SnSi<sub>4</sub>C<sub>5</sub> (R3m), under biaxial strain of +1.5% in the (0001) plane by PET-OMAD-S+D3(BJ) (machine-learned potential) → volume 11.5 A^3/atom
ScVSn2 (Pmn21), spins ferromagnetic by DFT-PBEsol → volume 20.6 A^3/atom
Pd (Im-3m) by DFT-r2SCAN → volume 15.1 A^3/atom; vs experiment: Pd (Fm-3m): volume 14.71 Å³/atom (diffraction)
Hg<sub>5</sub>Se<sub>4</sub>Te (I-4m2) by r2SCAN+D4 → volume 30.3 A^3/atom
bismuth oxide (Fdd2) by PBE+D3(BJ) → volume 16.5 A^3/atom; vs experiment: Bi2O3 (P-421c): volume 16.88 Å³/atom (diffraction)
CuGeO2 (P4/nmm) by vdW-DF-cx → volume 12.9 A^3/atom
In<sub>3</sub>GaTeSe<sub>3</sub> (Pm), under biaxial strain of -0.75% in the (001) plane by r2SCAN+D3(BJ) → volume 29.5 A^3/atom
α-silicon nitride, under biaxial strain of -1.5% in the (0001) plane by PET-OMAD-S+D3(BJ) (machine-learned potential) → volume 10.2 A^3/atom; vs experiment: unstrained Si3N4 (P31c): volume 10.49 Å³/atom (diffraction)
Fe<sub>2</sub>PtPd<sub>3</sub>Ni<sub>2</sub> (Amm2) by EAM (force field) → volume 13.1 A^3/atom
Pb<sub>2</sub>TiRuO<sub>6</sub> (P4/mmm) by MACE-MPA-0 (machine-learned potential) → volume 12.7 A^3/atom
SrSnBr<sub>4</sub> (P4/nmm), at p = 2 GPa by optB88-vdW → volume 28.6 A^3/atom
α-manganese telluride, -1.5% [0001] uniaxial strain by DFT-PBE → volume 23.3 A^3/atom; vs experiment: unstrained MnTe (P63/mmc): volume 26.62 Å³/atom (diffraction)
In<sub>2</sub>Al<sub>2</sub>PAs<sub>3</sub> (Cm), -1.6% [010] uniaxial strain by DFT-PBEsol → volume 24.5 A^3/atom
HfSi3C2Ge2 (P3m1) by r2SCAN+rVV10 → volume 14.9 A^3/atom
HfTlAlAs<sub>2</sub> (P-4m2) by DFT-PBEsol → volume 26.0 A^3/atom
LaTl<sub>2</sub> (P6<sub>3</sub>/mmc) by PBE+D3(BJ) → volume 29.0 A^3/atom
Mg<sub>2</sub>CdZn<sub>2</sub>O<sub>5</sub> (R3m) by PW91 → volume 13.2 A^3/atom
Ba<sub>8</sub>Sb<sub>4</sub>OH<sub>2</sub> (I4/mmm), under biaxial strain of -1.2% in the (001) plane by DFT-PBEsol → volume 32.9 A^3/atom
HgBa<sub>2</sub>Ca<sub>2</sub>Zn<sub>3</sub>O<sub>8</sub> (P4/mmm) by PET-OMAD-S (machine-learned potential) → volume 15.0 A^3/atom
Ca2Zn3O5 (Immm), at 16 GPa by rigid-ion Morse (force field) → volume 10.4 A^3/atom
delafossite AgInO2 (R-3m) by DFT-r2SCAN → volume 14.8 A^3/atom; vs experiment: volume 14.63 Å³/atom (diffraction)
ZrRuBi (P-62m), at p = 6 GPa by DFT-PBEsol → volume 19.0 A^3/atom
magnesium oxide (R-3m), under biaxial strain of +1.5% in the (0001) plane by DFT-PBEsol → volume 9.7 A^3/atom; vs experiment: unstrained MgO (Fm-3m): volume 9.34 Å³/atom (296 K, diffraction)
Cd2Zn (P63/mmc), at 6 GPa by DFT-PBEsol → volume 17.7 A^3/atom